Computed values

- tetragonal ordered W₀.₇₅Mo₀.₂₅ (space group P4₂/mmc): GGA-PBE volume 16.3 Å³ per atom
- monoclinic ZrSnSe₂S₂ (space group P2/m), 2 + 2 superlattice: PBE+D3(BJ) formation energy -0.91 eV per atom
- Pt (space group Fm-3m): rSCAN (remark: doubtful) density of states within about 0.4 eV of the Fermi level 1.476 states/eV per atom
- Ti2TaVMo2 (space group Imm2), 1 + 1 superlattice: GGA-PBEsol mean distance from V to its 16 nearest neighbours 3.047 Å
- orthorhombic ZrSnHf₂O₈ (space group Cmmm), 1 + 1 superlattice: GGA-PBE formation energy -3.02 eV per atom
- trigonal MnFeCo₄Ni₂ (space group P3m1), 2 + 2 superlattice: GGA-PBEsol formation energy 0.02 eV per atom
- hexagonal Ni₂MnFe (space group P-6m2), 4 + 4 superlattice: MEAM (force field) volume 11.6 Å³ per atom
- rhombohedral TiCrCo₂Sb₂ (space group R3m): LDA (remark: doubtful: it includes the strain energy of another functional's geometry) formation energy -0.34 eV per atom
- monoclinic HfZrCN (space group Pm), 2 + 2 superlattice: WC volume 12.2 Å³ per atom
- LaLuGeI₂, 2D form, two layers, parallel, I over Lu: HSE06 (remark: doubtful: the run may have ended in a false, metastable or unconverged electronic or spin state) ionization potential 4.67 eV
- orthorhombic Sc₂AlN₃ (space group Immm): GGA-PBE formation energy -1.58 eV per atom
- orthorhombic In₂GaP₂As (space group Imm2): PBE+D2 (remark: doubtful: it includes the strain energy of another functional's geometry) formation energy -0.12 eV per atom
- trigonal YBiSc₂O₆ (space group P-3m1), 1 + 1 superlattice: GGA-PBE density 5.591 g/cm³, mean distance to the nearest neighbour 2.132 Å, lattice constant a 3.615 Å, lattice constant c 12.70 Å, mean distance from Y to its 6 nearest neighbours 2.312 Å, mean distance from Bi to its 6 nearest neighbours 2.404 Å
- Li2HfV (space group Pmmm): GGA-PBEsol formation energy 0.40 eV per atom
- trigonal Cs₄PdPtC₄ (space group P-3m1), 2 + 2 superlattice: LDA (remark: doubtful: it includes the strain energy of another functional's geometry) formation energy 0.02 eV per atom
- trigonal Cd₂ZnHgS₂Se₂ (space group P3m1), 3 + 3 superlattice: PET-OMAD-S (machine-learned potential) shear modulus (Hill average) 17.35 GPa, Young's modulus (Hill average) 47.30 GPa, Poisson's ratio (Hill average) 0.363, longitudinal speed of sound in a polycrystal 3.697 km/s, transverse speed of sound in a polycrystal 1.715 km/s, elastic Debye temperature 196.5 K
- cubic Zr₆AlSn (space group Pm-3): PET-OMat-S (machine-learned potential) shear modulus (Hill average) 40.27 GPa, Young's modulus (Hill average) 105.6 GPa, elastic constant C11 165.2 GPa, elastic constant C12 57.29 GPa, elastic constant C44 33.06 GPa, Poisson's ratio (Hill average) 0.311
- orthorhombic CrNi₃ (space group Pmmn): GGA-PBE (remark: not the ground state) volume 11.0 Å³ per atom
- trigonal In₄AlGaSb₆ (space group P3m1), 1 + 1 superlattice: GGA-PBE computed band gap 0.00 eV
- hexagonal Y₂Nb₂N₄SeS (space group P-6m2), 1 + 1 superlattice: GGA-PBEsol density 5.920 g/cm³, mean distance to the nearest neighbour 2.199 Å, lattice constant a 3.653 Å, lattice constant c 12.88 Å, mean distance from S to its 6 nearest neighbours 2.775 Å, mean distance from Se to its 6 nearest neighbours 2.929 Å
- trigonal TaNbS₂Se₂ (space group P3m1), 4 + 4 superlattice: optB88-vdW computed band gap 0.00 eV
- rhombohedral AlGaCO (space group R3m), 1 + 1 superlattice: optB88-vdW (remark: doubtful: it includes the strain energy of another functional's geometry) formation energy -1.01 eV per atom
- trigonal AlGaB₂P₄ (space group P3m1), 2 + 2 superlattice: PET-OMAD-S (machine-learned potential) formation energy -0.19 eV per atom
- IrO2, sheet, two layers, parallel, O over O: rev-vdW-DF2 density of states within about 0.2 eV of the Fermi level 0.842 states/eV per atom, binding energy of the two layers 0.217 J/m²
- orthorhombic Cd₂Hg₂S₃Se (space group Pmm2), 2 + 2 superlattice: Stillinger-Weber (force field) volume 25.7 Å³ per atom
- rhombohedral ditantalum nitride (Ta₂N) (space group R-3m): PET-OMat-S (machine-learned potential) formation energy -0.76 eV per atom [expt.: Ta2N (phase not stated): formation enthalpy -270.9 kJ/mol, or -0.9359 eV/atom (298 K)]
- calcium chloride (CaCl₂), 2D form, two layers, turned 180°, Cl over Cl: PBE+D3(BJ) electron affinity 2.50 eV
- trigonal LN: vdW-DF-C09 computed band gap 3.35 eV [expt.: optical gap 3.78 eV (ferroelectric, direct, optical absorption)]
- BaAgBi (space group P63/mmc): r²SCAN volume 33.5 Å³ per atom [expt.: volume 32.39 Å³/atom (diffraction)]
- Gd2LaYO6 (space group P3m1), 1 + 1 superlattice: RPBE net magnetic moment 1.40 μB per atom
- NiPtAg2Cu4 (space group P4/mmm), 2 + 2 superlattice: r²SCAN (remark: doubtful: it includes the strain energy of another functional's geometry) formation energy 0.06 eV per atom
- monoclinic Mg₃SbAs (space group P2/c), 2 + 2 superlattice: PET-MAD-S 1.6 (machine-learned potential) bulk modulus 49 GPa